Computed values

Calculations on orthorhombic NiHfP (Pnma) (axes b < a < c) with r²SCAN yield a cell parameter a of 6.279 angstrom, a unit-cell parameter b of 3.686 angstrom and a cell parameter along the c axis of 7.101 angstrom. When it is measured, a = 6.24, b = 3.716, c = 7.135 Å (on the paper's own axes).
With r2SCAN + harmonic transition-state theory, we obtain for an Ga3≡N• dangling bond near the SiO2/GaN(1-100) interface (0.8 Å into the GaN from interface 1, total charge 0, reaction: N• + H2 → N-H + H) (remark: one path at one site in one model; the products have a lower arrangement; only H's modes are counted; no tunnelling; not checked against measurements) a reverse H/D kinetic isotope effect at 125 °C of 2.0 and a reverse H/D kinetic isotope effect at 400 °C of 1.7.
Calculations on subsurface interstitial H under the Cu(111) surface (the most weakly bound atom of an adsorbed layer of 15.8 H atoms/nm² (8 per cell), with the others left on the surface, most stable site 2.15 to 4.3 Å deep) with r2SCAN+rVV10 on rescaled rev-vdW-DF2 geometries (remark: the same calculation in rev-vdW-DF2 missed its lab check on pure metals) yield an energy relative to adsorbed H of 0.42 eV.
Calculations on a Ga atom (bonded to 4 O at 1.83 to 1.89 Å) (the highest in coupling of 3 such) in amorphous 1:4:1 indium-gallium-zinc oxide (defect-free, quenched sample 2) with HSE06 on r2SCAN geometries (remark: such values missed their lab check; a learned potential made the glass) yield a NQCC C_Q for Ga-71 of 26.1 MHz.
With RPBE//rev-vdW-DF2, we obtain for the reaction TiCpCl3* + AlI3* → TiCpCl2* + AlClI3* on Al-terminated Al3Ti(110) (remark: this method puts whole depositions too far uphill; a bond is so stretched that an adsorbate may be little more than its pieces) a ΔE_rxn (species adsorbed separately) of 0.34 eV.
Calculations on a Zn atom (bonded to 4 O; 3.64 Å from the defect) at an O vacancy holding one H (charge +1; as H on metal; the missing O was bonded to 2 Ga and 1 Zn; nearest metals Ga at 1.7 Å, Ga at 1.9 Å, Zn at 2.0 Å, In at 3.2 Å and Zn at 3.4 Å) in amorphous 1:1:2 indium-gallium-zinc oxide with r²SCAN (remark: such values missed their lab check; a learned potential made the glass) yield a ⁶⁷Zn quadrupolar coupling constant C_Q of 12.3 MHz and an asymmetry parameter η of the electric field gradient tensor of 0.82.
With r2SCAN+rVV10, we obtain for one H2O molecule in Si40C44H60 model of a-SiC:H at 42 at% H (at one cell's bottleneck, in a ring of 9 Si and 9 C atoms, centred 1.56 Å from the nearest atom of the undisturbed glass, closest contact H to H 1.46 Å) (remark: the glass is a bond-switching model; a lower path may be missing) a length of the diffusive jump over the energy barrier of 8.3 angstrom, a maximum net host-atom displacement Δr_max for the jump of 0.1 angstrom, a diffusion barrier of that individual hop from its less stable site, with coarser settings of 1.39 eV and an activation energy for that single hop out of the deeper well (coarser computational settings) of 1.57 eV.
With RPBE on rescaled r2SCAN geometries (VASP), we obtain for substitutional Hf on the Ag site at the (111) intrinsic stacking fault in cubic Ag (Fm-3m) (remark: not checked against measurements) a segregation energy at the site closest to the fault plane (negative = bound) of 0.021 eV and a segregation energy at the lowest-energy site near the fault (negative = bound) of 0.004 eV.
Calculations on the gas-phase reaction Pb(NMe2)3 → Pb(NMe2)2 + NMe2 with a collision-limit estimate on ωB97M(2)//PBE0-D3(BJ) (remark: not checked against measurements; at the collision or kT/h limit) yield a maximum possible log10 k∞ at 200 °C, k∞ in s⁻¹ of 13.0 and a maximum possible log10 k∞ at 300 °C, k∞ in s⁻¹ of 13.1.
With r2SCAN+rVV10, we obtain for the reaction N-H* + WF6 → N-WF5* + HF at a full inhibitor layer of acetic acid (bound by AcOH + NH2* → C2H3O2* + NH3; 4.3 per nm²) on amorphous Si3N4 with surface densities of 4.3 NH2 and 4.3 NH per nm² (1.16 nm² cell) (remark: not checked against measurements; its edge-sharing tetrahedra may be unusually reactive; one patch of a glass that a learned potential made; the slab has a lower form) an energy of the transition state with respect to the separated reactants of 0.60 eV, a transition-state energy relative to the adsorbed state of 1.10 eV, a shift of the transition-state energy by the inhibitor, inhibited less uninhibited surface, each at its best site of 1.04 eV, an energy change of reaction from isolated reactants to adsorbed products of -0.61 eV and a reaction energy including product desorption, relative to the separated reactants of -0.03 eV.
With PBEsol, we obtain for perovskite-type SrTiO3 ((001) film at +2% biaxial strain, space group Ima2, pseudocubic axes a ≤ b, single domain at 0 K and fixed strain) (remark: the same calculation in r2SCAN+rVV10 missed its lab check; the cell is polar, so this may be a frozen ferroelectric's response; omits the quantum motion that keeps real SrTiO3 non-polar) a static relative permittivity ε_r (lowest principal value) of 40.8, a middle eigenvalue of the static dielectric tensor of 87.4 and a highest principal value of the static permittivity tensor of 106.
Calculations on SiMe3(NMe2) adsorbed on hydroxylated monoclinic ZrO2(-111), with 4.5 bridging OH per nm² (coverage 0.75 per nm², intact) with RPA+rSE@PBEsol//r2SCAN+rVV10 (remark: not checked against measurements; a bond of the surface opens) yield a binding energy to the surface (negative if bound) of -0.96 eV.
Calculations on an O atom (bonded to 1 Ga and 3 Zn; 2.80 Å from the defect) at an O vacancy holding one H (charge -1; as H on metal; the missing O was bonded to 2 In, 1 Ga and 1 Zn; nearest metals Zn at 1.7 Å, Ga at 1.7 Å, In at 2.0 Å, In at 2.3 Å and Zn at 3.2 Å) in a-InGaZnO4 (cooling rate 3 K/ps) with LAK on r2SCAN geometries (remark: such values missed their lab check; a learned potential made the glass; it may ionize in a larger cell; metals trap two of the electrons, and in HSE06 such forms are almost never as stable as charge +1) yield a nuclear quadrupole coupling constant C_Q of ¹⁷O of 2.49 MHz.
Calculations on a regular Si–O bond near the a-SiO2/a-InGaZnO4 interface (model 2) (2.1 Å into the amorphous SiO2 from interface 1, total charge 0, reaction: Si-O + HCl → Si-Cl + H-O) with HSE06 (remark: one path at one site in one model; may include a change elsewhere in the stack; not checked against measurements) yield an initial-state energy relative to the isolated neutral site and gas-phase HCl of 1.18 eV, an energy of the transition state with respect to the neutral site plus free HCl of 2.71 eV and an E_FS − E(site⁰) − E(HCl, gas) of 2.33 eV.
Calculations on SnCl4 adsorbed on amorphous Si2N2O with surface coverages of 1.7 nm⁻² for NH2, 3.4 nm⁻² for OH and 3.4 nm⁻² for NH (1.18 nm² cell, gas at 10 Pa) with transition-state theory on optB88-vdW//r2SCAN+rVV10 (remark: not checked against measurements; one patch of a glass that a learned potential made; the slab has a lower form) yield a lg θ_eq for molecular adsorption at 250 °C, with no reactions considered of -3.1.
With rev-vdW-DF2, we obtain for As in place of one Co atom 0.9 Å below the Co/Si-terminated CoSi(100) surface (As relaxes off the site) (remark: this method missed its lab check on pure metals) a segregation energy relative to the equivalent site 4.3 Å below the surface (negative if this site is favored) of -4.08 eV.
Calculations on the gas-phase dissociation ZnEt(NHtBu) → ZnEt + NHtBu with PBE0-D3(BJ)//ωB97X-D3(BJ) (remark: not checked against measurements) yield a D_0 of 3.15 eV.
Calculations on *CCHCH2CHC + *O → *CCHCHCHC + *OH on Ir(111) with harmonic transition-state theory on optB88-vdW//rev-vdW-DF2 (remark: the same calculation in rev-vdW-DF2 missed its lab check on barriers; a much lower path may exist) yield a log₁₀(k_1/s⁻¹), forward step, per site with θ = 1 for each adsorbed reactant, T = 200 °C of 0.9, a log₁₀(k_1/s⁻¹), forward step, per site with θ = 1 for each adsorbed reactant, T = 300 °C of 3.1, a log₁₀(k_1/s⁻¹), forward step, per site with θ = 1 for each adsorbed reactant, T = 400 °C of 4.6 and a 300 °C reverse rate constant per site at unit coverages, log10(k/s⁻¹) of 4.6.
With B2GP-PLYP-D3(BJ)//ωB97X-D3(BJ), we obtain for the gas-phase dissociative electron attachment e⁻ + PhNHMe → C6H6N (SMILES [NH]c1ccccc1) + CH3⁻ (parent molecule: N-methylaniline) (remark: not checked against measurements; spin-contaminated) a thermochemical threshold E_th(0 K) of 3.24 eV.
Calculations on Mn substituting for Al at the Σ5 (310)[001] symmetric tilt grain boundary in CsCl-type RuAl (3.55 solute atoms per nm²) with PBEsol + Landauer transport (remark: the same calculation in r2SCAN missed its lab check on pure metals' clean boundaries; what a magnetic solute adds depends strongly on the functional; may not be converged) yield a spin-up specific resistance of 4.44 fΩ m² and a RA of the spin-down channel alone of 4.52 fΩ m².
Calculations on the reaction Co(tmeda)Cl* → Co(tmeda)* + Cl* on Si-terminated CoSi2(111) (tmeda: tetramethylethylenediamine) with harmonic transition-state theory on RPBE//rev-vdW-DF2 (remark: no saddle was found on the path) yield a lg(k_fwd/s⁻¹) at 200 °C of 11.7, a lg(k_fwd/s⁻¹) at 300 °C of 12.1, a lg(k_fwd/s⁻¹) at 400 °C of 12.3 and a 300 °C reverse rate constant per site at unit coverages, log10(k/s⁻¹) of 7.9.
Calculations on the reaction Ru(PhEt)(chd)* → Ru(PhEt)* + chd* on Ru(0001) precovered with 7.5 NH per nm² (1.59 nm² cell, PhEt: ethylbenzene, chd: 1,3-cyclohexadiene) with harmonic transition-state theory on RPBE//rev-vdW-DF2 (remark: DFT didn't follow the whole path; may be too fast, as any rise to the separated fragments isn't counted) yield a log10(reaction probability per collision from the gas) at 300 °C, site blocking by the layer ignored of -36.7.
Calculations on Hf on Mo's site in MoSi2 (I4/mmm) with PBEsol + defect scattering theory (remark: not checked against measurements; only the initial slope, as a whole at.% may add far less; may not be converged with the cell's size) yield a Δρ_0,avg/c in the dilute limit of 86.7 μΩ cm per at.%.
With transition-state theory on optB88-vdW//r2SCAN+rVV10, we obtain for the reaction MoOCl4* + H2 → MoHOCl3* + HCl on amorphous Al2O3 with 7.2 OH per nm², carrying the product of MoCl5 → MoCl4* + Cl* (with one of the surface's O pulled off it and onto the Mo in the product's settled form, so that the unit has no bond to the surface) (1.11 nm² cell, gas at 10 Pa) (remark: not checked against measurements; one patch of a glass that a learned potential made; the precursor's own reaction is doubtful; the slab has a lower form) a log10 of the site-normalized net reaction rate in s⁻¹ at 150 °C, with competing channels neglected of -10.8, a log10 of the site-normalized net reaction rate in s⁻¹ at 250 °C, with competing channels neglected of -7.7, a log10 of the site-normalized net reaction rate in s⁻¹ at 350 °C, with competing channels neglected of -5.8 and a log10 of the site-normalized net reaction rate in s⁻¹ at 450 °C, with competing channels neglected of -4.5.